First-principles data

PET-MAD-S 1.6 (machine-learned potential) predicts that the trigonal Ti3CN2(10-10) surface in P-3m1 (t_film = 7.8 Å) has a γ_surf of 3.44 J/m².

DFT-LDA predicts that the hexagonal TaC(11-20) surface in P63mc (t_film = 8.6 Å) has a work function Φ of 4.63 eV. As measured, TaC (Fm-3m) has a work function of 3.8 eV.

PW91 predicts that cubic AlB3N4 in P-43m has an average volume per atom of 7.1 Å^3/atom.

BLYP predicts that the cubic GaN(110) surface (t_film = 11.2 Å) has a valence band maximum below the vacuum level of 5.46 eV. When GaN (P63mc) is measured, the ionisation energy is 7.5 eV (p-type; sum of electron affinity and band gap).

r2SCAN meta-GGA gives a tellurium dopant on an arsenic site in beta-BaZn2As2 in I4/mmm (1 in every 10 substituted) a lattice constant a of 4.168 Å, a lattice constant c of 13.60 Å, a ⟨dNN⟩ (dopant site, 4-fold coordination) of 2.805 Å and a relative change in mean atomic volume of 2.380 %.

DFT (PBE) predicts that an antimony dopant on a tellurium site (site 5 of 5) in monoclinic ordered Hg0.8Zn0.2Te in Cm (1 in every 15 substituted) has a lattice constant a of 8.030 Å, a unit-cell parameter b of 4.642 Å, a lattice constant c of 19.12 Å, a ⟨dNN⟩ (dopant site, 4-fold coordination) of 2.760 Å and a relative change in mean atomic volume of -0.399 %.

rSCAN predicts that tetragonal MgCr2O4 in I41/amd has a maximum local spin moment of 2.830 Bohr magnetons. In the lab, it shows an ordered moment of 1.63 μB (for Cr, neutron powder diffraction).

DFT (PBEsol) predicts that neutral antisite germanium on the platinum sublattice (next to 2 Ge and 4 Si) in orthorhombic ordered PtGe0.5Si0.5 in Pmma (cell size N_atoms = 32) has an average DOS within approximately ±0.4 eV of the Fermi level of 0.312 states/eV per atom.

DFT (PBE) predicts that Br substituting for Se (next to 1 Cd and 3 Mg) in MgCdSe2 in P63mc (6.25% Br) has a lattice constant a of 4.350 Å, a lattice constant c of 14.19 Å, a ⟨dNN⟩ (dopant site, 4-fold coordination) of 2.950 Å and a relative change in mean atomic volume of 2.521 %.

SevenNet-0+D3(BJ) (machine-learned potential) predicts that monoclinic YScNb2O8 in P2 has a ΔHf of -3.11 eV/atom.

DFT (PBEsol) gives Al3GaN4 in Pm-3m an average high-frequency dielectric constant of 5.831.

DFT-LDA gives a (11-20) film of GeTe (about 13 Å thick, with cadmium in place of the outermost germanium) a valence band maximum below the vacuum level of 4.93 eV.

DFT-LDA predicts that the (100) surface of CoP in Pnma (5.0 Å film) has a work function Φ of 5.20 eV.

DFT (PBEsol) predicts that a neutral As vacancy (site 1 of 4) in Ga5BAs6 in Pmm2 (24-atom cell, from the pure elements) has a defect formation energy of 3.29 eV.

HSE06 hybrid DFT predicts that a sheet of rhombohedral BN (2-layer stack) has a computed band gap of 5.71 eV. In the lab, BN (R3m) shows an optical gap of 6.15 eV (film, 1 layer, 4 K, deep-UV reflectance contrast).

GFN1-xTB (tight binding) predicts that trigonal NbMoSSe3 in P3m1 (remark: doubtful: it relaxed to a cell whose proportions differ from the given one's by over 8%) has an average DOS within approximately ±0.4 eV of the Fermi level of 0.533 states/eV per atom.

DFT (PBE) gives a neutral aluminum vacancy defect (site 2 of 3) in orthorhombic TiTaAl6 in Cmmm (32-atom cell, chemical potentials of the pure elements) (remark: doubtful: it includes the strain energy of another functional's geometry) a defect formation energy of 2.63 eV.

DFT (PBEsol) gives HfZrGe2O8 in I-4 a ΔHf of -2.72 eV/atom.

DFT (PBE) gives a sheet of 3R-NbS2 (2-layer stack) a work function Φ of 6.07 eV.

r2SCAN meta-GGA predicts that a phosphorus dopant on an oxygen site (site 1 of 3) in orthorhombic MoSn3O8 in Cmmm (dopant: P, 12.5%) has an average DOS within approximately ±0.4 eV of the Fermi level of 0.163 states/eV per atom.

PET-MAD-S 1.6 (machine-learned potential) predicts that the (010) surface of ScCu3In2O6 in C2/m (14.8 Å film) has a γ_surf of 1.06 J/m².

DFT (PBEsol) predicts that a tantalum dopant on a niobium site in tetragonal NbC in I4/mmm (-0.8% biaxial strain in the (001) plane, 1/16 doping) has a lattice constant a of 3.116 Å, a lattice constant c of 4.462 Å, a ⟨dNN⟩ (dopant site, 6-fold coordination) of 2.203 Å and a relative change in mean atomic volume of -0.005 %.

HSE06 hybrid DFT predicts that a sheet of ε-GaTe (1L) has an electron affinity of 3.51 eV.

DFT (PBEsol) gives the (11-20) surface of GaInAsSb in P3m1 (8.6 Å film) a γ_surf of 0.47 J/m².